Simulation summary

GFN1-xTB (tight binding) predicts that Mo2Si5C7 in R3m (at 8 GPa) has a volume of 11.6 Å³/atom.
r2SCAN+D3(BJ) gives trigonal Te in P3121 a volume of 34.4 Å³/atom. Measurements on it find a volume of 34.00 Å³/atom (diffraction).
PET-OMAD-S (machine-learned potential) predicts that Nb3AsP2 in Cm (+0.75% (001) biaxial strain) has a volume of 16.2 Å³/atom.
SevenNet-0+D3(BJ) (machine-learned potential) predicts that Bi4Sb2Te5Se in P3m1 (+2% (0001) biaxial strain) has a volume of 32.6 Å³/atom.
DFT-PBE gives NaBiF4 in R-3m a volume of 15.7 Å³/atom.
DFT-PBE gives Ta3VO10 in Pm (+2% (001) biaxial strain) a volume of 14.1 Å³/atom.
PBE+D3(BJ) gives rock-salt CaS in Fm-3m (at 3 GPa) a volume of 21.4 Å³/atom. When CaS (Fm-3m) at ambient pressure is measured, the volume is 23.03 Å³/atom (diffraction).
TPSS predicts that wurtzite MgO in P63mc has a volume of 12.0 Å³/atom. In experiments on MgO (Fm-3m), the volume is 9.34 Å³/atom (diffraction).
PET-OMat-S (machine-learned potential) gives In2AlSb3 in I-4m2 a volume of 34.3 Å³/atom.
DFT-PBE predicts that ZrWNi in Imma (spins antiparallel between neighbouring (010) planes) has a volume of 16.5 Å³/atom.
RPBE gives RhCoAl2 in P4/mmm a volume of 12.9 Å³/atom.
AM05 gives Li4AsH in I41/a a volume of 15.0 Å³/atom.